DFT results

[HSE06] SrIn₂S₄ (Fddd): mean atomic volume = 26.3 A^3/atom; vs experiment: volume = 25.66 Å³/atom (diffraction)
[DD-RSH-CAM with spin-orbit coupling] orthorhombic LaScO₃: calculated bandgap difference (lowest direct − fundamental, DD-RSH-CAM) = 0.00 eV
[r²SCAN] Ni4Zn3Al (Im-3m): crystallographic density Dx = 8.18 g/cm^3, E_hull (compound itself excluded from the hull) = 17 meV atom⁻¹, cohesive energy of the solid = 3.67 eV per atom, N(EF) = 0.57 per eV per atom
[r2SCAN+rVV10] TlMo₃Te₃ (123̄0) surface (P6₃/m): γ_surf = 0.32 J m-2
[PBEsol] Sr₄Pt₆O₁₉ (I23): magnetization M = 0.00 Bohr magnetons per atom
[PBEsol] SrGa₄ThN₆ (Cm): magnetization M = 0.00 Bohr magnetons per atom
[r²SCAN] wurtzite LiF: εs = 4.2; vs experiment: LiF (Fm-3m): static permittivity = 9.2 (bulk)
[r2SCAN+U] BaV₄O₉ (P2/c): ΔEf = -2.67 eV per atom
[r²SCAN] LiYSnBi (P4/nmm): bulk modulus K = 44 GPa
[r²SCAN] ScMnCo4Al2 (R-3m): ΔEf = -0.37 eV per atom
[r²SCAN] Rb₇BaHfNb₇O₂₄ (R3m): high-frequency dielectric constant = 4.72, frequency of the softest optical mode at the Brillouin-zone center = 87 1/cm, maximum zone-center phonon frequency with LO-TO splitting = 864 1/cm, average frequency ω_avg of the polar lattice vibrations = 158 1/cm
[r2SCAN+U] WBO₃ (C2/c): mean atomic volume = 9.1 A^3/atom